Simulation summary

tetragonal CoPd<sub>4</sub> (I4/m) (AFM, alternating (110) planes) was studied in PBEsol, where its volume equals 13.9 Å^3/atom. In the lab, TiPt3 (Pm-3m) shows a volume of 14.80 Å³/atom (diffraction). L12 TiPt<sub>3</sub> was studied in PBEsol+D3(BJ), where its volume equals 14.4 Å^3/atom. trigonal AgIrS<sub>2</sub> (P-3m1) was studied in r²SCAN+D3(BJ), where its volume equals 17.2 Å^3/atom. orthorhombic Nb<sub>3</sub>Cr (Immm) was studied in r²SCAN-L, where its volume equals 16.5 Å^3/atom. cubic VFeCoGa (F-43m) was studied in MS1, where its volume equals 11.5 Å^3/atom. Within mBEEF, orthorhombic In<sub>3</sub>Al<sub>2</sub>P<sub>4</sub>As (Imm2) is found to have a volume of 23.9 Å^3/atom. monoclinic Sr<sub>2</sub>Mg<sub>2</sub>ZnCu<sub>3</sub>Si<sub>4</sub> (Cm) was studied in HSE06, where its volume equals 18.9 Å^3/atom. monoclinic In<sub>3</sub>Ga<sub>4</sub>P<sub>6</sub>As (Cm) was studied in r2SCAN, where its volume equals 22.8 Å^3/atom.